Simulation summary

Task: estimate the PBEsol result for In<sub>6</sub>AgPt in P-6m2.
Answer: theoretical density 9.076 g/cm3, nearest-neighbor distance averaged over all atoms 2.895 angstrom, unit-cell edge length a 6.853 angstrom, cell length c 4.461 angstrom and avg. NN distance at the In site (12 neighbors) 3.221 angstrom

Q: What does r2SCAN give for NiLaSi in I4<sub>1</sub>md?
A: The theoretical density is 6.115 g/cm3, the nearest-neighbor distance averaged over all atoms is 2.597 angstrom, the unit-cell edge length a is 4.192 angstrom, the cell length c is 13.95 angstrom and the avg. NN distance at the Ni site (3 neighbors) is 2.373 angstrom.
In the lab, it shows a = 4.178, c = 14.066 Å (powder XRD).

Q: What does r²SCAN+D3(BJ) give for Hf<sub>2</sub>Te<sub>3</sub>Se in Cm?
A: The theoretical density is 7.649 g/cm3, the nearest-neighbor distance averaged over all atoms is 2.773 angstrom, the unit-cell edge length a is 14.99 angstrom, the unit-cell parameter b is 3.918 angstrom, the cell length c is 6.786 angstrom and the lattice angle β of the conventional cell is 116.9 °.

Q: What does r2SCAN give for Rh<sub>4</sub>Fe in I4/m (remark: not the ground state)?
A: The theoretical density is 11.46 g/cm3, the nearest-neighbor distance averaged over all atoms is 2.653 angstrom, the unit-cell edge length a is 5.970 angstrom, the cell length c is 3.802 angstrom and the mean Rh–neighbor distance (12 nearest neighbors) is 2.677 angstrom.

Q: What does r2SCAN give for InPdRuAl in F-43m?
A: The theoretical density is 9.486 g/cm3, the nearest-neighbor distance averaged over all atoms is 2.708 angstrom, the unit-cell edge length a is 6.254 angstrom and the avg. NN distance at the Al site (8 neighbors) is 2.708 angstrom.

Task: estimate the PBEsol result for Sc5FeSe6 in P-31m (remark: not the ground state).
Answer: theoretical density 5.422 g/cm3, nearest-neighbor distance averaged over all atoms 2.657 angstrom, unit-cell edge length a 6.393 angstrom, cell length c 6.527 angstrom and avg. NN distance at the Se site (6 neighbors) 2.684 angstrom

Q: What does r2SCAN give for Au<sub>3</sub>W<sub>2</sub>Nb in P4/mmm?
A: The theoretical density is 17.54 g/cm3, the nearest-neighbor distance averaged over all atoms is 2.765 angstrom, the unit-cell edge length a is 2.765 angstrom, the cell length c is 13.02 angstrom and the avg. NN distance at the Au site (12 neighbors) is 2.869 angstrom.

Task: estimate the r2SCAN result for Zn3STe2 in P-3m1.
Answer: theoretical density 6.378 g/cm3, nearest-neighbor distance averaged over all atoms 2.719 angstrom, unit-cell edge length a 3.874 angstrom, cell length c 9.683 angstrom and avg. NN distance at the Zn site (6 neighbors) 2.762 angstrom

Task: estimate the r2SCAN result for CoFe<sub>3</sub>B<sub>2</sub> in Fmm2.
Answer: theoretical density 7.638 g/cm3, nearest-neighbor distance averaged over all atoms 2.140 angstrom, unit-cell edge length a 4.193 angstrom, unit-cell parameter b 7.172 angstrom, cell length c 7.174 angstrom and mean Fe–neighbor distance (15 nearest neighbors) 2.489 angstrom

Task: estimate the r2SCAN result for Pb<sub>7</sub>Ge<sub>9</sub> in P3m1.
Answer: theoretical density 7.138 g/cm3, nearest-neighbor distance averaged over all atoms 2.641 angstrom, unit-cell edge length a 4.385 angstrom, cell length c 29.39 angstrom and avg. NN distance at the Pb site (4 neighbors) 2.784 angstrom

Q: What does r2SCAN give for BiZnRb in P-6m2?
A: The theoretical density is 5.486 g/cm3, the nearest-neighbor distance averaged over all atoms is 3.116 angstrom, the unit-cell edge length a is 4.684 angstrom, the cell length c is 5.731 angstrom and the avg. NN distance at the Bi site (3 neighbors) is 2.705 angstrom.

Q: What does r2SCAN give for Tl<sub>3</sub>La<sub>3</sub>Se<sub>2</sub>STe<sub>3</sub> in Cm?
A: The theoretical density is 6.367 g/cm3, the nearest-neighbor distance averaged over all atoms is 3.120 angstrom, the unit-cell edge length a is 7.830 angstrom, the unit-cell parameter b is 13.56 angstrom, the cell length c is 8.295 angstrom and the lattice angle β of the conventional cell is 108.4 °.

Task: estimate the r2SCAN result for Ga<sub>3</sub>AlZn<sub>4</sub>Y<sub>2</sub> in C222.
Answer: theoretical density 6.253 g/cm3, nearest-neighbor distance averaged over all atoms 2.584 angstrom, unit-cell edge length a 5.766 angstrom, unit-cell parameter b 10.84 angstrom, cell length c 5.737 angstrom and mean Ga–neighbor distance (4 nearest neighbors) 2.542 angstrom

Q: What does r2SCAN give for Ga<sub>6</sub>TiMg in P4/mmm?
A: The theoretical density is 6.250 g/cm3, the nearest-neighbor distance averaged over all atoms is 2.824 angstrom, the unit-cell edge length a is 5.740 angstrom, the cell length c is 3.956 angstrom and the avg. NN distance at the Ti site (12 neighbors) is 2.832 angstrom.

Q: What does r2SCAN give for CoCu2Al in Pmmm?
A: The theoretical density is 7.707 g/cm3, the nearest-neighbor distance averaged over all atoms is 2.468 angstrom, the unit-cell edge length a is 3.472 angstrom, the unit-cell parameter b is 3.507 angstrom, the cell length c is 3.768 angstrom and the avg. NN distance at the Co site (12 neighbors) is 2.535 angstrom.

Task: estimate the r2SCAN result for CrZnAl2 in I-4m2 (remark: doubtful: a missing or small moment may come from starting with too little spin, or none).
Answer: theoretical density 5.308 g/cm3, nearest-neighbor distance averaged over all atoms 2.556 angstrom, unit-cell edge length a 3.615 angstrom, cell length c 8.202 angstrom and avg. NN distance at the Cr site (12 neighbors) 2.674 angstrom